Simulation summary

ordered Ga0.5Al0.5As (space group P3m1, #156); DFT-PBE (remark: doubtful: it includes the strain energy of another functional's geometry); E_f: -0.4 eV per atom
KPt2Se3 (space group R-3m), Cu substituting for Pt (6-fold site), 1 in 8; DFT-PBE (remark: doubtful); net spin magnetization integrated over the cell: 1 μ_B; highest spin moment of any atom: 0.175 μ_B
zinc-blende ZnSe (space group F-43m), (110) surface, 11.8 Å film; DFT (LDA); electron affinity: 4.1 eV [experimental value: electron affinity = 4.12 eV ((110) face, photoemission ionisation energy minus band gap)]
orthorhombic ZnSb (space group Pbca), (001) surface, 8.1 Å film; DFT-PBEsol; surface energy: 0.4 J/m^2
ordered SnS1.5Te0.25Se0.25 (space group Cm, #8); PET-OMAD-S (machine-learned potential); compression modulus: 38 GPa
Ag2Co3Cu2Rh (space group P1, #1); MACE-MPA-0 (machine-learned potential); V/N: 14 Å3/atom
ordered Sb2S0.5SeTe1.5, 2D slab; DFT (LDA) (remark: doubtful); electron affinity: 4.5 eV
ordered PtS0.5SeTe0.5 (space group P3m1, #156), P substituting for S (P_{S}), 1 in 4; PBE+D3(BJ); lattice constant a: 3.798 angstrom; c-axis length: 9.518 angstrom; average distance from the dopant site to its 3 nearest neighbors: 2.446 angstrom; atomic volume change ΔΩ/Ω_0: -0.616 %
zirconium oxide, (001) surface slab, about 8 Å thick; DFT-PBEsol; theoretical lowest direct bandgap: 3.904 eV
vacancy-ordered double perovskite Rb2SnCl6 (space group Fm-3m); DFT-PBEsol; V/N: 29 Å3/atom [experimental value: volume = 28.94 Å³/atom (diffraction)]
AlC2Nb4Ti (space group P-6m2, #187), (11-20) slab, 7.7 Å film; vdW-DF-cx (remark: doubtful: it includes the strain energy of another functional's geometry); surface energy: 3.0 J/m^2
MnFeTe2 (space group P-3m1), (10-10) surface, 7.0 Å film; DFT (LDA) (remark: doubtful: it includes the strain energy of another functional's geometry); surface energy: 0.9 J/m^2
SnSb2Te4 (space group R-3m), P substituting for Te (3-fold site), 25% P; rev-vdW-DF2; lattice constant a: 4.178 angstrom; c-axis length: 40.65 angstrom; average distance from the dopant site to its 3 nearest neighbors: 2.727 angstrom; atomic volume change ΔΩ/Ω_0: -10.33 %
Al2CaPbSi (space group P3m1, #156); DFT-PBE; V/N: 24 Å3/atom
O8Sn3Ti (space group P3m1, #156); WC (remark: doubtful: it includes the strain energy of another functional's geometry); E_f: -1.7 eV per atom
dhcp aluminium, (0001) slab, 11.6 Å film; rSCAN; surface energy: 0.9 J/m^2 [experimental value: Al (fcc, Fm-3m): mean surface energy = 1.1 J/m²]
HfTaSe3Te (space group Pm), neutral Se vacancy (site 4 of 6), 24-atom cell; r²SCAN+D3(BJ); N(E) within ~0.4 eV of E_F: 0.474 states/eV per atom
Bi5SbSeTe8, neutral Bi on the Te site (Bi_{Te}) (site 2 of 8) in a sheet, 30-atom cell; DFT-PBEsol; thickness t measured between outermost atomic centres: 7.531 angstrom; average outward displacement of the defect's nearest neighbors: -0.100 angstrom; maximum displacement of a host atom from its unrelaxed position: 0.115 angstrom
CuHf (space group Pm-3m, #221); DFT-PBE; N(E) within ~0.2 eV of E_F: 1.411 states/eV per atom; mean carrier speed at the Fermi energy: 2.632 10⁵ m/s
HfGeO4 (space group I41/a); SevenNet-l3i5 (machine-learned potential); E_f: -2.6 eV per atom
Al5GaIn3N9 (space group P3, #143), far pair; HSE06@PBE; theoretical largest energy gap near the Fermi level: 1.600 eV; theoretical energy of the lowest unoccupied state relative to the highest occupied state: 1.600 eV
YScIn2AlN5 (space group Imm2); SevenNet-l3i5 (machine-learned potential); E_f: -0.8 eV per atom
A15 AlMo3; DFT (LDA); V/N: 15 Å3/atom
ordered Hf0.5Zr0.5N (space group P-6m2, #187), (11-20) slab, 9.4 Å film; DFT-PBE (remark: doubtful: it includes the strain energy of another functional's geometry); surface energy: 2.5 J/m^2